Simulation summary

HSEsol gives TaNbPd4 (Cmmm) (+2% biaxial strain in the (001) plane) a mean atomic volume of 15.8 A^3/atom. Experimentally, C5H3BrOS (P21/c) has a volume of 13.64 Å³/atom (100 K, diffraction). rVV10 gives C$_5$H$_3$BrOS (P2$_1$/c) a mean atomic volume of 13.3 A^3/atom. HSE06 hybrid DFT gives NiAgSn$_2$ (P2$_1$/m) (-4.5% uniaxial strain along [010]) a mean atomic volume of 19.4 A^3/atom. DFT (PBEsol) gives In2Al4P3Sb3 (P3m1) (-1% biaxial strain in the (0001) plane) a mean atomic volume of 25.8 A^3/atom. r2SCAN+D3(BJ) gives C$_4$H$_{10}$N$_4$S$_2$ (P2$_1$/c) a mean atomic volume of 9.7 A^3/atom. MACE-MPA-0 (machine-learned potential) gives La2ZnIrO6 (P21/c) (at 2.5 GPa) a mean atomic volume of 12.8 A^3/atom. r2SCAN+rVV10 predicts that C$_4$H$_{20}$B$_4$Cl$_2$N$_2$O$_6$ (P$\bar{1}$) (at 1 GPa) has a mean atomic volume of 8.5 A^3/atom. HSE06 hybrid DFT gives BePbPSb (Cc) a mean atomic volume of 24.4 A^3/atom. MACE-MPA-0 (machine-learned potential) predicts that RuNi$_3$Cu$_4$ (Cmm2) has a mean atomic volume of 11.9 A^3/atom. DFT (PBEsol) predicts that Ga$_2$PSb (P3m1) has a mean atomic volume of 24.2 A^3/atom. r2SCAN meta-GGA gives IrAl$_5$ (P4/mmm) a mean atomic volume of 15.3 A^3/atom. DFT (PBEsol) predicts that Ag$_7$Pb$_3$ (C2/m) has a mean atomic volume of 20.0 A^3/atom. r2SCAN+SOC predicts that Nb$_2$NiPt (Pmm2) (at 2 GPa) has a mean atomic volume of 15.1 A^3/atom. r2SCAN meta-GGA predicts that Y4Pd2ZnGa (R-3m) has a mean atomic volume of 22.1 A^3/atom. r2SCAN meta-GGA predicts that Ga$_2$Al$_3$P$_5$ (R3m) (+1.2% uniaxial strain along [11-20]) has a mean atomic volume of 20.5 A^3/atom. DFT (PBEsol) predicts that Pd$_2$In$_3$ (P$\bar{3}$m1) (-1% biaxial strain in the (10-10) plane) has a mean atomic volume of 19.4 A^3/atom.